First-principles data

TaV2H2 (space group P-6m2) by r²SCAN => volume 10.0 Å³/atom
Ca$_{2}$BCN (space group #8) by DD-RSH-CAM => calculated band gap 2.27 eV
ZnGa2SiSb4 (space group I-42m) by HSE06 with spin-orbit coupling => band gap with spin-orbit coupling in HSE06 0.92 eV, split-off energy of the valence edge in HSE06 0.736 eV, spin splitting at the valence edge in HSE06 1 meV, Rashba coefficient of the valence edge in HSE06 0.17 eV Å, share of the valence edge's spins on one axis in HSE06 51 %, overall share of the valence edge's spins on one axis in HSE06 51 %
Ba$_{2}$MgB$_{6}$O$_{12}$ (space group #148) by r²SCAN => formation energy -2.87 eV/atom
Mn$_{2}$Si$_{3}$ (space group #116) by r²SCAN => magnetic moment 0.40 μB/atom
RuMo$_{2}$Se$_{4}$ (space group #2) by r²SCAN => bulk modulus 48 GPa
potassium azide (KN$_{3}$) (space group #123) by PBEsol, on the structure from r2SCAN+rVV10 => electronic permittivity in PBEsol 2.5 [experimental value: KN3 (I4/mcm): electronic permittivity = 2.3]
RaBaPo$_{2}$Te$_{2}$ (space group #5) by r2SCAN+rVV10 => formation energy -1.28 eV/atom
ZrW$_{4}$C$_{5}$ (space group #194) by GGA-PBE => formation energy -0.10 eV/atom
Mn$_{2}$TlAsTe (space group #123) by r2SCAN+rVV10 => largest atomic moment 3.99 μB, magnetisation 0.00 T, lead of parallel spins over the best other order -343 meV per magnetic atom
W$_{2}$IrB$_{2}$ (space group #71) by GGA-PBE => density 16.83 g/cm³, energy above competing phases 51 meV/atom, cohesive energy 7.64 eV/atom, states at Fermi level 0.40 per eV per atom
Heusler Ru2TiAl (space group Fm-3m) by the RPA on formation and cohesion (on PBEsol's orbitals) => cohesive energy by the RPA 5.88 eV per atom
Pt$_{2}$Al$_{2}$Sn (space group #194) by r²SCAN => density 10.16 g/cm³, cohesive energy 5.21 eV/atom, states at Fermi level 0.313 per eV per atom
TlTe (space group Fm-3m) by r2SCAN+rVV10 => volume 31.8 Å³/atom [experimental value: TlTe (I4/mcm): volume = 32.37 Å³/atom (diffraction)]
cobalt dichloride (CoCl$_{2}$) (space group #74) by r2SCAN+rVV10 => magnetic moment 1.00 μB/atom
AgZnF3 (space group Pm-3m) by HSE => volume 13.1 Å³/atom [experimental value: volume = 11.77 Å³/atom (diffraction)]
TiRhAs (space group #216) by mBJ => calculated excess of the least direct gap over the band gap in mBJ 0.90 eV
UPt$_{2}$Si$_{2}$ (space group #129) by GGA-PBEsol => largest atomic moment 1.99 μB, magnetisation 0.00 T, size of the spin polarisation at Fermi level 0.0 %, lead of parallel spins over the best other order -9 meV per magnetic atom [experimental value: ordered moment = 1.93 μB (for U, the component along c, beside a modulation of 0.72 μB, at 2.3 K, by neutron diffraction, on a single crystal)]
Gd$_{2}$NiCuGe$_{2}$ (space group #26) by r²SCAN => bulk modulus 98 GPa
Cu$_{3}$MnS$_{4}$ (space group #215) by r²SCAN => volume 19.7 Å³/atom
metamunirite (sodium trioxovanadate(V)) by r²SCAN => formation energy -2.48 eV/atom [experimental value: NaVO3 (C2/c): formation enthalpy = -1145.8 kJ/mol (298 K)]
MnCr$_{2}$O$_{6}$ (space group #2) by r2SCAN+U => formation energy -1.98 eV/atom
SrCrAs (space group #194) by r²SCAN => largest atomic moment 3.87 μB, magnetisation 0.00 T, size of the spin polarisation at Fermi level 0.0 %, lead of parallel spins over the best other order -17 meV per magnetic atom
TiVF6 (space group P21/c) by r2SCAN+U => magnetic moment 0.38 μB/atom
MnNiGe (space group #189) by r²SCAN (remark: the magnetic order is undecided) => largest atomic moment 3.64 μB, magnetisation 1.04 T, size of the spin polarisation at Fermi level 13 %, lead of parallel spins over the best other order 2 meV per magnetic atom
CsTlCl$_{2}$ (space group #225) by HSE => calculated band gap 4.88 eV
HeCoF$_{3}$ (space group #127) by HSE => calculated least direct gap 4.17 eV, density 3.56 g/cm³
hafnium(IV) fluoride (HfF$_{4}$) (space group #62) by GGA-PBE => magnetic moment 0.00 μB/atom
La$_{2}$NiSb$_{2}$ (space group #194) by r²SCAN => volume 28.2 Å³/atom
B2 thallous chloride by HSEsol => volume 27.1 Å³/atom [experimental value: volume = 29.68 Å³/atom (diffraction)]
KCdBi (space group #129) by GGA-PBE => density 5.67 g/cm³, energy above competing phases 5 meV/atom, cohesive energy 1.72 eV/atom, states at Fermi level 0.13 per eV per atom
MnVO$_{3}$F (space group #9) by r2SCAN+U => density 4.30 g/cm³, energy above competing phases 53 meV/atom